compound  space group  system  theory  remark  result  observed
LuAlBr₆  C2  -  r²SCAN+D3(BJ)  -  energy of formation -1.86 eV per atom  -
HfV2Ga4  I4/mmm  -  HSE06  -  theoretical band gap 0.00 eV  band gap = 0 eV (a metal, no gap)
Mg₂Pd  I4/mcm  -  LDA  doubtful: it includes the strain energy of another functional's geometry  energy of formation -0.54 eV per atom  -
Y₂Pt₃AuAl₂  P3m1  in the Y₂Pt₃NiAl₂ lattice  PBEsol  -  resistivity from phonons at 300 K (in the basal plane) 15.00 μΩ cm; resistivity from phonons at 300 K (along c) 32.36 μΩ cm; electron-phonon coupling constant λ 0.342; electrons' mean free path at 300 K 8.188 nm  -
HfGe  Pnma  -  PBEsol  -  volume 17.8 Å³ per atom  -
ordered YSc₀.₅In₀.₅N₂  P4/mmm  -  LDA  -  volume 13.0 Å³ per atom  -
ordered W₀.₅Mo₁.₅Ta  Cmm2  -  PBEsol  -  lowest optical phonon at the zone centre (negative if imaginary) 67.11 cm⁻¹; electron-phonon coupling constant λ 0.288; electrons' mean free path at 300 K 14.16 nm  -
sulfur  C222₁  -  r²SCAN+D3(BJ)  -  volume 24.8 Å³ per atom  S (Fddd): volume = 26.15 Å³/atom (293 K, diffraction)
ZrAuGe₂  P4/nmm  in the ZrCuGe₂ lattice  MACE-MPA-0 (machine-learned potential)  without LO-TO splitting  top optical phonon 260 cm⁻¹  -
Fe₂CoGe  P4/mmm  -1% equibiaxial strain in (100)  PBEsol  without LO-TO splitting  top optical phonon 298 cm⁻¹  -
Ti4IrCu3  P4mm  -  PBEsol+DMFT  -  largest lasting moment of a d shell in the paramagnet 0.140 μB; largest instantaneous moment of a d shell 1.674 μB; mass enhancement of the quasiparticles 1.135  -
ordered Hg₀.₂Zn₀.₈S₀.₂Te₀.₈  R3m  under uniaxial strain of -0.5% in the [1-100] direction  r2SCAN  -  theoretical smallest direct gap 0.224 eV  -
monoclinic Ba₂BiTaO₆  -  under uniaxial strain of +1% in the [001] direction  r2SCAN  without LO-TO splitting  top optical phonon 770 cm⁻¹  -
lutetium tantalate  C2/m  -  PET-OMat-S+D3(BJ) (machine-learned potential)  without LO-TO splitting  top optical phonon 863 cm⁻¹  -
Li2CdSiS2Te2  Fmm2  -  PBEsol  -  energy of formation -0.70 eV per atom  -
TaNi₆Ga  P4/mmm  -  r2SCAN  -  density of states within about 0.2 eV of the Fermi level 0.238 states/eV per atom  -
TiNb₂  Cmmm  -  r2SCAN  without LO-TO splitting  top optical phonon 232 cm⁻¹  -
HfSTe  C2/m  -  LDA  -  theoretical band gap 0.00 eV  -
LaAl₄  I4/mmm  -  PET-OMAD-S (machine-learned potential)  -  volume 20.5 Å³ per atom  -
Au₃PSSe₃  Cm  -  PET-OMat-S (machine-learned potential)  -  volume 25.1 Å³ per atom  -
InNbCu₄  F-43m  -  PBEsol+SOC  doubtful: a missing or small moment may come from starting with too little spin, or none  density of states within about 0.2 eV of the Fermi level 1.207 states/eV per atom; largest spin moment on one atom 0.003 μB  -
W₃Si₄  I4/mmm  -  TM  -  density of states within about 0.2 eV of the Fermi level 0.162 states/eV per atom  -
ordered Hf₀.₅Zr₀.₅SnS₄  C2/m  -  rVV10  -  energy of formation -1.04 eV per atom  -
YSc₂AlN₄  Cmmm  +3.6% equibiaxial strain in (010)  HSE06  -  theoretical smallest direct gap 1.284 eV  -